Simulation summary

With MACE-MPA-0 (machine-learned potential), we obtain for B1 indium mononitride (+1.6% biaxial strain parallel to (001)) a lowest zone-center optical phonon frequency (negative if imaginary) of 131.5 cm⁻¹.
In experiments on KZnF3 (Pm-3m), the electronic permittivity is 2.17 (single crystal, infrared reflectivity at room temperature) and the refractive index is 1.53 (at 589 nm). Calculations on cubic perovskite potassium zinc trifluoride with PBEsol+D3(BJ) yield a lowest zone-center optical phonon frequency (negative if imaginary) of 126.2 cm⁻¹, a ⟨ε_∞⟩ of 2.415, a polarization-averaged long-wavelength refractive index of 1.554 and a birefringence (n_e − n_o) of 0.000.
With DFT-r2SCAN, we obtain for LiMg₂Pt (Fm-3m, No. 225) (+1% biaxial strain parallel to (001)) a lowest zone-center optical phonon frequency (negative if imaginary) of 155.6 cm⁻¹.
Calculations on BaCaPb₂O₆ (P4/mmm, No. 123) with MACE-MPA-0 (machine-learned potential) yield a lowest zone-center optical phonon frequency (negative if imaginary) of -163.5 cm⁻¹.